orthorhombic perovskite RhSmO3
functional: HSE
remark: 4f levels left out
computed band gap: 2.40 eV

TiVTc2 (Fm-3m), (311) surface
functional: r²SCAN
work function: 3.81 eV

Zn3Rb2S4 (No. 72)
functional: the study of doping limits (r²SCAN, against HSE06's band edges)
n-type doping limit below the conduction-band bottom: 0.74 eV
p-type doping limit above the valence-band top: 0.55 eV

KLaSiO4 (Pnma)
functional: DD-r²SCANH with spin-orbit coupling
computed band gap: 7.13 eV

IrLuSi (No. 62), (101) surface plane
functional: RPBE
adsorption energy of O by RPBE: -1.911 eV

FeVSi (No. 189)
functional: r²SCAN
shear modulus: 100 GPa
Young's modulus: 253 GPa

ZrIrSn (P-62m)
functional: GGA-PBEsol
shear modulus: 70 GPa
Young's modulus: 186 GPa

GdB2O5H (No. 4)
functional: an estimate of Ce³⁺'s light (r²SCAN+U ΔSCF and a learned potential's force constants)
estimated Stokes shift of Ce³⁺: 0.25 eV
estimated width of each of Ce³⁺'s two emission bands at 300 K: 218 meV